## Ga$_2$V$_6$C (P4/mmm)
DFT-PBEsol results
c$_{33}$: 296.4 GPa
c$_{44}$: 120.3 GPa
polycrystalline Poisson's ratio ν (Hill average): 0.312
polycrystalline longitudinal sound velocity: 6.824 km s⁻¹
transverse elastic wave velocity in the polycrystal: 3.570 km s⁻¹
θ$_D$ from the mean sound velocity: 512.9 K

## NiCaN (P4$_2$/mmc)
DFT-PBEsol results
c$_{33}$: 145.1 GPa
c$_{44}$: 45.40 GPa
polycrystalline Poisson's ratio ν (Hill average): 0.283
polycrystalline longitudinal sound velocity: 6.725 km s⁻¹
transverse elastic wave velocity in the polycrystal: 3.698 km s⁻¹
θ$_D$ from the mean sound velocity: 505.4 K

## TaW4Cr4 (I4/mmm)
DFT-PBEsol results
c$_{33}$: 489.1 GPa
c$_{44}$: 104.1 GPa
polycrystalline Poisson's ratio ν (Hill average): 0.314
polycrystalline longitudinal sound velocity: 5.496 km s⁻¹
transverse elastic wave velocity in the polycrystal: 2.863 km s⁻¹
θ$_D$ from the mean sound velocity: 395.9 K

## ZnGd3O (R-3m)
DFT-PBEsol results
c$_{33}$: 134.1 GPa
c$_{44}$: 54.61 GPa
largest normal-mode wavenumber at the simulation cell's Brillouin-zone center: 418.1 cm^-1
maximum local spin moment: 6.934 μ_B
polycrystalline Poisson's ratio ν (Hill average): 0.256
polycrystalline longitudinal sound velocity: 4.055 km s⁻¹

## GaNi$_3$ (I4/mmm)
HISS results
c$_{33}$: 227.7 GPa
c$_{44}$: 135.7 GPa
polycrystalline Poisson's ratio ν (Hill average): 0.350
polycrystalline longitudinal sound velocity: 5.642 km s⁻¹
transverse elastic wave velocity in the polycrystal: 2.708 km s⁻¹
θ$_D$ from the mean sound velocity: 408.4 K

## AlRh$_2$Nb$_2$Sb (I$\bar{4}$2d), constrained to the Nb$_2$Rh$_2$InSb lattice
DFT-HSE06 results
c$_{33}$: 226.4 GPa
c$_{44}$: 78.43 GPa
polycrystalline Poisson's ratio ν (Hill average): 0.288
polycrystalline longitudinal sound velocity: 5.582 km s⁻¹
transverse elastic wave velocity in the polycrystal: 3.045 km s⁻¹
θ$_D$ from the mean sound velocity: 377.5 K

## GaRuV (P6$_3$/mmc)
DFT-r2SCAN results
c$_{33}$: 438.3 GPa
c$_{44}$: 17.08 GPa
polycrystalline Poisson's ratio ν (Hill average): 0.387

## LuSF (P4/nmm)
DFT-HSE06 results
c$_{33}$: 190.9 GPa
c$_{44}$: 55.71 GPa
polycrystalline Poisson's ratio ν (Hill average): 0.278
polycrystalline longitudinal sound velocity: 4.955 km s⁻¹
transverse elastic wave velocity in the polycrystal: 2.749 km s⁻¹
θ$_D$ from the mean sound velocity: 366.0 K

## TiInCl6 (R-3)
DFT-r2SCAN results
c$_{33}$: 65.88 GPa
c$_{44}$: 28.58 GPa
polycrystalline Poisson's ratio ν (Hill average): 0.199
polycrystalline longitudinal sound velocity: 4.191 km s⁻¹
transverse elastic wave velocity in the polycrystal: 2.569 km s⁻¹
θ$_D$ from the mean sound velocity: 293.6 K

## Mg$_2$SrAs$_2$O$_8$ (P$\bar{3}$)
DFT-PBEsol results
c$_{33}$: 102.6 GPa
c$_{44}$: 18.75 GPa
polycrystalline Poisson's ratio ν (Hill average): 0.360
polycrystalline longitudinal sound velocity: 5.565 km s⁻¹
transverse elastic wave velocity in the polycrystal: 2.603 km s⁻¹
θ$_D$ from the mean sound velocity: 348.3 K

## InAu$_4$Ba$_2$Si$_3$ (P$\bar{4}$m2)
DFT-PBEsol results
c$_{33}$: 122.2 GPa
c$_{44}$: 43.22 GPa
polycrystalline Poisson's ratio ν (Hill average): 0.319
polycrystalline longitudinal sound velocity: 3.714 km s⁻¹
transverse elastic wave velocity in the polycrystal: 1.913 km s⁻¹
θ$_D$ from the mean sound velocity: 228.5 K

## Zn$_4$Ir$_3$ (R$\bar{3}$m)
DFT-HSE06 results
c$_{33}$: 254.5 GPa
c$_{44}$: 33.54 GPa
polycrystalline Poisson's ratio ν (Hill average): 0.369
polycrystalline longitudinal sound velocity: 4.219 km s⁻¹
transverse elastic wave velocity in the polycrystal: 1.922 km s⁻¹
θ$_D$ from the mean sound velocity: 261.9 K

## ZnGeO$_3$ (R32), constrained to the NiGeO$_3$ lattice
DFT-PBEsol results
c$_{33}$: 368.2 GPa
c$_{44}$: 79.14 GPa
polycrystalline Poisson's ratio ν (Hill average): 0.346
polycrystalline longitudinal sound velocity: 7.265 km s⁻¹
transverse elastic wave velocity in the polycrystal: 3.524 km s⁻¹
θ$_D$ from the mean sound velocity: 557.0 K

## LaOH (R$\bar{3}$m)
DFT-r2SCAN results
c$_{33}$: 137.6 GPa
c$_{44}$: 44.64 GPa
polycrystalline Poisson's ratio ν (Hill average): 0.270
polycrystalline longitudinal sound velocity: 5.313 km s⁻¹
transverse elastic wave velocity in the polycrystal: 2.982 km s⁻¹
θ$_D$ from the mean sound velocity: 394.9 K

## Y4Pd2ZnGa (R-3m)
DFT-r2SCAN results
c$_{33}$: 124.9 GPa
c$_{44}$: 28.33 GPa
polycrystalline Poisson's ratio ν (Hill average): 0.334
polycrystalline longitudinal sound velocity: 4.300 km s⁻¹
transverse elastic wave velocity in the polycrystal: 2.149 km s⁻¹
θ$_D$ from the mean sound velocity: 255.6 K

## InK$_2$H$_5$ (P4/mmm)
DFT (LDA) results
c$_{33}$: 74.15 GPa
c$_{44}$: 13.35 GPa
polycrystalline Poisson's ratio ν (Hill average): 0.247
polycrystalline longitudinal sound velocity: 3.854 km s⁻¹
transverse elastic wave velocity in the polycrystal: 2.234 km s⁻¹
θ$_D$ from the mean sound velocity: 293.7 K

## AlV$_2$N (P6$_3$/mmc)
DFT-PBEsol results
c$_{33}$: 358.0 GPa
c$_{44}$: 152.8 GPa
polycrystalline Poisson's ratio ν (Hill average): 0.209
polycrystalline longitudinal sound velocity: 8.492 km s⁻¹
transverse elastic wave velocity in the polycrystal: 5.150 km s⁻¹
θ$_D$ from the mean sound velocity: 752.7 K

## Sc2Ag2Cu2CdIn (P-4m2)
DFT-PBEsol results
c$_{33}$: 122.2 GPa
c$_{44}$: 64.19 GPa
polycrystalline Poisson's ratio ν (Hill average): 0.348
polycrystalline longitudinal sound velocity: 4.340 km s⁻¹

## Zn$_5$MgSe$_2$Te$_4$ (P3m1)
DFT-PBEsol results
c$_{33}$: 100.9 GPa
c$_{44}$: 15.61 GPa
polycrystalline Poisson's ratio ν (Hill average): 0.321
polycrystalline longitudinal sound velocity: 3.858 km s⁻¹
transverse elastic wave velocity in the polycrystal: 1.981 km s⁻¹
θ$_D$ from the mean sound velocity: 220.8 K

## Ni$_2$SrP$_2$ (I4/mmm)
DFT-HSE06 results
c$_{33}$: 70.94 GPa
c$_{44}$: 45.27 GPa
polycrystalline Poisson's ratio ν (Hill average): 0.242
polycrystalline longitudinal sound velocity: 4.794 km s⁻¹
transverse elastic wave velocity in the polycrystal: 2.796 km s⁻¹
θ$_D$ from the mean sound velocity: 361.3 K
expt.: Ni2SrP2 (Immm): Debye temperature 348 K (calorimetric, specific heat)

## Ta$_5$Se$_4$ (I4/m)
DFT-r2SCAN results
c$_{33}$: 243.7 GPa
c$_{44}$: 82.44 GPa
polycrystalline Poisson's ratio ν (Hill average): 0.319
polycrystalline longitudinal sound velocity: 4.256 km s⁻¹
transverse elastic wave velocity in the polycrystal: 2.194 km s⁻¹
θ$_D$ from the mean sound velocity: 276.4 K

## Cu$_2$Pd$_5$Mg (I4/mmm)
DFT-PBEsol results
c$_{33}$: 191.9 GPa
c$_{44}$: 90.57 GPa
polycrystalline Poisson's ratio ν (Hill average): 0.358
polycrystalline longitudinal sound velocity: 4.816 km s⁻¹
transverse elastic wave velocity in the polycrystal: 2.264 km s⁻¹
θ$_D$ from the mean sound velocity: 315.0 K

## Pd$_4$Au (I4/mmm)
DFT-r2SCAN results
c$_{33}$: 203.7 GPa
c$_{44}$: 66.99 GPa
polycrystalline Poisson's ratio ν (Hill average): 0.396
polycrystalline longitudinal sound velocity: 4.155 km s⁻¹
transverse elastic wave velocity in the polycrystal: 1.723 km s⁻¹
θ$_D$ from the mean sound velocity: 233.1 K

## CaTiCl6 (R-3)
DFT-r2SCAN results
c$_{33}$: 44.01 GPa
c$_{44}$: 20.73 GPa
polycrystalline Poisson's ratio ν (Hill average): 0.232
polycrystalline longitudinal sound velocity: 4.028 km s⁻¹
transverse elastic wave velocity in the polycrystal: 2.378 km s⁻¹
θ$_D$ from the mean sound velocity: 267.3 K